Calculated properties

When AlB2-type titanium diboride [P6/mmm] is calculated with r2SCAN meta-GGA, the B NQCC (absolute value) is 0.286 MHz and the highest-frequency B NQR line is 0.143 MHz. In the lab, it shows a quadrupole coupling of 0.33 MHz (for B, for ¹¹B, at room temperature, by nuclear magnetic resonance, on a powder).
When Pt$_2$ZrGa [P6$_3$/mmc] is calculated with r2SCAN meta-GGA, the Ga NQCC (absolute value) is 45.1 MHz and the highest-frequency Ga NQR line is 22.6 MHz.
When MgIr2Ga [P4/mmm] is calculated with r2SCAN meta-GGA, the Ga NQCC (absolute value) is 7.09 MHz and the highest-frequency Ga NQR line is 3.55 MHz.
When Ca$_2$ScPt$_4$Al$_3$ [P$\bar{4}$m2] is calculated with r2SCAN meta-GGA, the Sc NQCC (absolute value) is 12.1 MHz and the highest-frequency Sc NQR line is 2.58 MHz.
We ran r2SCAN meta-GGA on Sc$_2$HfCo$_2$ [C2/c] and found that its Hf NQCC (absolute value) is 1870 MHz, its highest-frequency Hf NQR line is 383 MHz, its principal EFG component V$_{zz}$ at the Co site is 2.24 ×10²¹ V/m², its η$_Q$(Co) is 0.23, its Co NQCC (absolute value) is 22.7 MHz and its highest-frequency Co NQR line is 4.84 MHz.
We ran r2SCAN meta-GGA on ZrPd$_5$Ga$_2$ [I4/mmm] and found that its Ga NQCC (absolute value) is 13.9 MHz and its highest-frequency Ga NQR line is 6.94 MHz.
When CsTaVS$_5$ [P$\bar{1}$] is calculated with r²SCAN+rVV10, the Ta NQCC (absolute value) is 833 MHz, the highest-frequency Ta NQR line is 175 MHz, the principal EFG component V$_{zz}$ at the V site is -4.12 ×10²¹ V/m², the η$_Q$(V) is 0.24, the V NQCC (absolute value) is 5.18 MHz and the highest-frequency V NQR line is 1.10 MHz.
We ran r²SCAN+U+rVV10 on Mn$_3$BrCl$_7$ [P3m1] and found that its Br NQCC (absolute value) is 21.3 MHz and its highest-frequency Br NQR line is 10.7 MHz.
We ran r²SCAN+rVV10 on Cs$_3$Rb$_2$CuSb$_2$ [R$\bar{3}$m] and found that its Cu NQCC (absolute value) is 41.5 MHz, its highest-frequency Cu NQR line is 20.8 MHz, its principal EFG component V$_{zz}$ at the Sb site is -0.61 ×10²¹ V/m², its η$_Q$(Sb) is 0.00, its Sb NQCC (absolute value) is 8.05 MHz and its highest-frequency Sb NQR line is 2.41 MHz.
When Y5In2Ge [I4/mcm] is calculated with r2SCAN meta-GGA, the Ge NQCC (absolute value) is 10.0 MHz and the highest-frequency Ge NQR line is 1.67 MHz.
We ran r2SCAN meta-GGA on LaRh$_3$Ge$_2$ [Imma] and found that its Ge NQCC (absolute value) is 37.5 MHz and its highest-frequency Ge NQR line is 5.82 MHz.
We ran r2SCAN meta-GGA on NaPtO$_3$ [R$\bar{3}$] and found that its O NQCC (absolute value) is 6.60 MHz and its highest-frequency O NQR line is 1.85 MHz.
When HfTiAs$_2$ [P$\bar{3}$m1] is calculated with r2SCAN meta-GGA, the Ti NQCC (absolute value) is 33.7 MHz, the highest-frequency Ti NQR line is 7.21 MHz, the principal EFG component V$_{zz}$ at the As site is 2.11 ×10²¹ V/m², the η$_Q$(As) is 0.00, the As NQCC (absolute value) is 15.9 MHz and the highest-frequency As NQR line is 7.93 MHz.
When CsCaScBr$_6$ [P312] is calculated with r²SCAN+rVV10, the Ca NQCC (absolute value) is 0.454 MHz, the highest-frequency Ca NQR line is 0.097 MHz, the principal EFG component V$_{zz}$ at the Sc site is -0.39 ×10²¹ V/m², the η$_Q$(Sc) is 0.00, the Sc NQCC (absolute value) is 2.08 MHz and the highest-frequency Sc NQR line is 0.447 MHz.
We ran r2SCAN meta-GGA on Rb$_2$NaNp$_3$O$_{12}$ [R$\bar{3}$m] and found that its Na NQCC (absolute value) is 2.66 MHz, its highest-frequency Na NQR line is 1.33 MHz, its principal EFG component V$_{zz}$ at the Np site is 110 ×10²¹ V/m² and its η$_Q$(Np) is 0.26.
We ran r2SCAN meta-GGA on Ti5InGa2 [I4/mcm] and found that its Ga NQCC (absolute value) is 17.2 MHz and its highest-frequency Ga NQR line is 8.62 MHz.